Calculated properties

According to r²SCAN+D3, LaSb3F12 (P1, #1) has a formation energy of -3.0 eV per atom. At the r²SCAN+rVV10 level, chalcopyrite AlLiTe2 shows a formation energy of -0.8 eV per atom. At the r2SCAN level, WNa3N3 (Pc, #7) shows a formation energy of -0.6 eV per atom. When WNa3N3 (Cc) is measured, the formation enthalpy is -358.7 kJ/mol (high-temperature calorimetry). According to r2SCAN, Pt2PdGd (P4/mmm, #123) has a formation energy of -1.0 eV per atom. At the rev-vdW-DF2 level, Cu2Te (Fm-3m) shows a formation energy of 0.1 eV per atom. Measurements on Cu2Te (phase not stated) find a formation enthalpy of -0.145 eV/atom (298 K). According to PBE, TbB4 (P4/mbm, #127) has a formation energy of -0.6 eV per atom. According to PBE, Cs2O (Pn-3m, #224) has a formation energy of -0.7 eV per atom. When Cs2O (R-3m) is measured, the formation enthalpy is -82.1 kcal/mol (298 K). According to r2SCAN, RhY4Si3 (C2/m, #12) has a formation energy of -0.8 eV per atom. According to PBE, PdReTa2 (P4/mmm, #123) has a formation energy of -0.2 eV per atom. According to optB86b-vdW, Y2La2GeH2TeS2 (R3m, #160) has a formation energy of -1.5 eV per atom. At the r2SCAN level, GaFe2Mn2N5 (C2, #5) shows a formation energy of -0.3 eV per atom. At the HSE06 level, TlK4F5 (Immm, #71) shows a formation energy of -2.6 eV per atom. At the r²SCAN+rVV10 level, cubic CsSnCl3 (Pm-3m) shows a formation energy of -1.7 eV per atom. According to r2SCAN, CrFe2CuS5 (Pm, #6) has a formation energy of -0.6 eV per atom. At the PBE level, Zn4CuPt4Cr (P4mm, #99) shows a formation energy of -0.4 eV per atom. At the r2SCAN level, Cu2MgP2O8 (P1, #1) shows a formation energy of -2.1 eV per atom. At the HSE06 level, La4O4Te3 (Amm2, #38) shows a formation energy of -2.8 eV per atom. At the PBE level, BiYSe3 (R3m, #160) shows a formation energy of -1.1 eV per atom. According to r2SCAN, MgSiF6 (Fm-3m, #225) has a formation energy of -3.6 eV per atom. At the r2SCAN level, IrMn6Ge (Fm-3m, #225) shows a formation energy of -0.2 eV per atom. At the HSE06 level, Be3(SO4)2Cl2 (I-42d) shows a formation energy of -1.8 eV per atom. At the r²SCAN+rVV10 level, GePN3 (C2/c, #15) shows a formation energy of -0.3 eV per atom. At the r2SCAN level, AlCoSi (P4/nmm, #129) shows a formation energy of -0.4 eV per atom. According to PBEsol, Rh4U3Ge4 (Immm, #71) has a formation energy of -0.5 eV per atom. At the PBE level, CrThH8 (Amm2, #38) shows a formation energy of -0.2 eV per atom. According to PBE+U, Cr2KOF5 (P4/mmm, #123) has a formation energy of -2.8 eV per atom. According to r2SCAN, CoSr2LiN2 (P42/mnm, #136) has a formation energy of -0.7 eV per atom. At the r²SCAN+rVV10 level, Ca2La2Sb2O (I4/mmm) shows a formation energy of -1.7 eV per atom. At the r²SCAN+rVV10 level, NbTeI (C2/m) shows a formation energy of -0.6 eV per atom. According to r²SCAN+rVV10, Rb9Mn2Te4Cl5 (I4/mmm) has a formation energy of -1.6 eV per atom. At the r2SCAN level, TiMoC2 (R-3m) shows a formation energy of -0.5 eV per atom. At the PBE level, Ag2O3 (Fdd2, #43) (spin-restricted) shows a formation energy of 0.0 eV per atom. Experiment gives Ag2O3 (Fdd2) a formation enthalpy of 33.9 kJ/mol (298 K).